DFT results

According to rev-vdW-DF2, hexagonal InN has a volume of 15.8 Å^3/atom. As measured, it has a volume of 15.39 Å³/atom (diffraction).
According to DFT-r2SCAN, Fe2MnAsO6 [R3] has a largest on-site spin moment of 4.490 μ_B.
According to SevenNet-0 (machine-learned potential), indium scandium oxide (InScO3) [P63/mmc] has a lowest optical phonon frequency at Γ (imaginary shown as negative) of 66.92 cm^-1.
According to MACE-MPA-0 (machine-learned potential), calcium zirconium titanium oxide (Ca2ZrTiO6) [Amm2] has a volume of 14.4 Å^3/atom.
According to PBE+D3(BJ), tungsten zirconium selenide (W3ZrSe8) [Pmm2] (+0.5% strain applied along the [001] axis) has a lattice constant a of 3.346 Å, a lattice parameter b of 12.68 Å, a length of lattice vector c of 5.874 Å, a density of 8.489 g/cc, a mean distance to the closest neighbouring atom of 2.556 Å and a shortest Se–X distance (X in the first shell) of 2.544 Å.
According to SevenNet-l3i5 (machine-learned potential), NaAg2AsS4 [I-42m] (remark: without LO-TO splitting) has a maximum zone-center phonon frequency (no LO-TO splitting) of 366 cm^-1.
At the DFT-PBEsol level, scandium indium gallium oxide (ScInGa2O6) [R3] shows a volume of 10.9 Å^3/atom.
At the DFT-PBEsol level, In4GaAs2Sb3 [Cm] (under biaxial strain of -0.75% in the (100) plane) shows a lattice constant a of 14.68 Å, a lattice parameter b of 4.411 Å, a length of lattice vector c of 10.77 Å, a density of 5.691 g/cc, a mean distance to the closest neighbouring atom of 2.619 Å and a shortest Sb–X distance (X in the first shell) of 2.639 Å.
According to DFT-r2SCAN, copper scandium oxide (CuScO2) [P4/mmm] has an electronic DOS in a window of about ±0.2 eV centered on the Fermi energy of 0.305 states/eV per atom and an average Fermi velocity of 5.121 10⁵ m/s.
According to PET-MAD-S 1.6 (machine-learned potential), potassium yttrium cadmium nitride (KYCdN2) [P-4m2] has a lowest optical phonon frequency at Γ (imaginary shown as negative) of 59.75 cm^-1.
According to DFT-r2SCAN, InBPAs [Pmm2] has a heat of formation of 0.04 eV per atom.
At the DFT-PBE level, Cs2TiGe3O9 [P63/m] (-0.75% biaxial strain in the (0001) plane) shows a lattice constant a of 7.263 Å, a length of lattice vector c of 10.59 Å, a density of 4.636 g/cc, a mean distance to the closest neighbouring atom of 1.953 Å, a shortest O–X distance (X in the first shell) of 1.743 Å and a distance from O to its farthest first-shell neighbor of 1.820 Å. Experiment gives unstrained Cs2TiGe3O9 (P63/m) a = 7.191, c = 10.36 Å (diffraction).